Calculated properties

Crystal  Symmetry  Case  Method  Bulk modulus B [GPa]  observed
Pt6TlGe  I-42m  -  r2SCAN  203  -
CsCdSbTe3  #63  -  r²SCAN+rVV10  22  -
GdGa2  #191  -  PBE  69  -
AgO  #131  spin-unpolarized  PBE  103  -
CdZnV2O6  P-1  -  r2SCAN  92  -
RbCoSn3  #194  -  r²SCAN+rVV10  19  -
tetragonal CsN3  -  -  r²SCAN+rVV10  21  bulk modulus = 18 GPa
Sr2PtSe  #225  -  r²SCAN+rVV10  56  -
RuBe3  #194  -  PBE  168  -
GdYB4C4  #97  -  r2SCAN  182  -
KNaThF6  #147  -  r2SCAN  45  -
K2TaSbO6  #225  -  PBE  166  -
RePt8Pb  #83  -  PBE  215  -
Ti6InPb  #123  -  r2SCAN  105  -
La(CN2)I  P21/m  -  r²SCAN+rVV10  25  -
CrBe2  P63/mmc  -  r2SCAN  123  -
Ho2Al7  C2/m  -  PBE  77  -
EuIr2  Fd-3m  -  r2SCAN  183  -
GdCl3  #176  -  r2SCAN  38  -
La2NiZn5  Amm2  -  PBE  67  -
LuCo2P2  #139  -  r2SCAN  170  -
YU2S2  #164  -  r2SCAN  108  -
MnBeB  #189  -  PBE  257  -
CeSi2  #141  -  PBE  93  -
half-Heusler LuPdSb  -  -  r2SCAN  102  -
ScCu4Au  P63mc  -  r2SCAN  145  -
LaMn2Al2B  #123  -  PBE  109  -
AuInP2  C2221  -  r²SCAN+rVV10  56  -
BaAu2Te2  Pnma  -  r²SCAN+rVV10  44  -
TlFeO3  #62  -  r2SCAN  181  -
CsMnF4  P4/n  -  r²SCAN+rVV10  46  bulk modulus = 25 GPa (powder, 295 K, energy-dispersive X-ray diffraction under pressure)
Ag2O3  Fdd2  -  r2SCAN  95  -